Simulation summary

The (010) surface of Zr5Ir3Au7 (Cmcm) was studied in r²SCAN, where its surface energy per unit area equals 1.74 J/m2. BeSiO3 (Ibam) was studied in HSE06, where its volume per atom equals 10.6 Å³ per atom. Within r2SCAN+rVV10, Li2NdCuOSeS (P4/nmm, no. 129) is found to have a mass per unit volume of 5.03 g/cm^3 and a decomposition energy ΔEd (compound minus competing phases) of 38 meV per atom. Cd2Zn2TeSe3 (C2, no. 5) was studied in r2SCAN+rVV10, where its volume per atom equals 26.6 Å³ per atom. La2BiO2 (Cmme, no. 67) was studied in HSE06 with spin-orbit coupling, where its spin–orbit lowering of the HSE06 gap Eg equals 0.00 eV. CuZr4Se4S4 (F-43m) was studied in r²SCAN, where its volume per atom equals 22.6 Å³ per atom. Within HSE06+D3, zinc thiogallate (Pnma, no. 62) is found to have a magnetic moment of 0.00 μ_B/atom. Within r2SCAN+U, LiNi16IrO18 (P-31m) is found to have a formation energy per atom of -1.20 eV atom⁻¹. Within r2SCAN+rVV10, MgGa2Hf2Se8 (P-3m1, no. 164) is found to have a mass per unit volume of 5.97 g/cm^3, a decomposition energy ΔEd (compound minus competing phases) of 14 meV per atom and a cohesive energy per atom of 4.49 eV atom⁻¹. Within r2SCAN-L, MgPt (P4/mmm, no. 123) is found to have a mass per unit volume of 11.64 g/cm^3 and a density of states at the Fermi energy of 0.21 per eV per atom. Within r2SCAN+rVV10, Pt3Ag2Au4 (C2/m, no. 12) is found to have a bulk elastic modulus of 191 GPa. Within r²SCAN, metallic rhodium (P63/mmc, no. 194) is found to have a shear modulus of elasticity of 148 GPa and an elastic modulus of 377 GPa. In experiments on Rh (Fm-3m), the Young's modulus is 373 GPa (mechanical resonance at room temperature). In experiments on Rh (fcc, Fm-3m), the shear modulus is 150 GPa (293 K). Within HSE06, CsMoSb (P63/m, no. 176) is found to have a computed bandgap of 0.41 eV. Ge_As in Al5As3S3 (I212121, no. 24) was studied in r2SCAN+rVV10, against HSE06's band edges, where its EA − EV of the dopant equals 0.82 eV and its ionization energy of the deepest defect level, measured from the nearer band edge equals 0.82 eV. MnPd15S16 (C2/m, no. 12) was studied in r²SCAN, where its formation energy per atom equals -0.49 eV atom⁻¹. Ti8Ge16O47Te (P1, no. 1) was studied in HSE06, where its formation energy per atom equals -2.11 eV atom⁻¹. Within r²SCAN, anglesite (PbSO4) (Pnma) is found to have an energy gain upon hole self-trapping of 0.87 eV and a depth of the in-gap state of the self-trapped hole of 2.53 eV. Within r2SCAN+rVV10, CdZn3Ga4Sb4Te4 (R3m, no. 160) is found to have a magnetic moment of 0.00 μ_B/atom. Within r2SCAN+rVV10, a (101)-oriented surface of BiIn2O2F5 (Pnma, no. 62) is found to have a surface energy per unit area of 1.00 J/m2. Within r²SCAN, K3Ba70(BO3)24P23 (P-3m1, no. 164) is found to have a volume per atom of 22.6 Å³ per atom. Tl4TiS4 (P-1, no. 2) was studied in r2SCAN+rVV10, where its computed smallest direct gap equals 1.26 eV. Within HSE06+D3, SnSi35C36 (P3m1, no. 156) is found to have a formation energy per atom of -0.31 eV atom⁻¹. Within r²SCAN, NaTaTe2 (P63/mmc, no. 194) is found to have a formation energy per atom of -0.61 eV atom⁻¹. Ca3CrN3 (Cmcm, no. 63) was studied in r²SCAN, where its magnetic moment equals 0.00 μ_B/atom. A (11-20)-oriented surface of Y6MoSb2 (P-62m, no. 189) was studied in r²SCAN, where its surface energy per unit area equals 0.95 J/m2. Within r2SCAN+rVV10, a (101)-oriented surface of AgCoSbTe3 (P21, no. 4) (no spin) is found to have a surface energy per unit area of 0.58 J/m2. Within r²SCAN, Sc4Cu3Ag (Im-3m, no. 229) is found to have a volume per atom of 17.8 Å³ per atom. Within r2SCAN+U, monoclinic Mo8O23 (P2/c, no. 13) is found to have a mass per unit volume of 4.25 g/cm^3 and a decomposition energy ΔEd (compound minus competing phases) of 1 meV per atom. A (150)-oriented surface of Y2PdN (Cmcm, no. 63) was studied in LDA, where its E_vac − EF equals 3.21 eV. Within PBEsol, ScGaO3 (R-3, no. 148) is found to have a formation energy per atom of -2.74 eV atom⁻¹. A (213)-oriented surface of Zr6RuO (P-1, no. 2) was studied in r²SCAN, where its surface energy per unit area equals 1.88 J/m2. Within r²SCAN, Ti3Co4Be7Si (R-3m, no. 166) is found to have a magnetic moment of 0.13 μ_B/atom.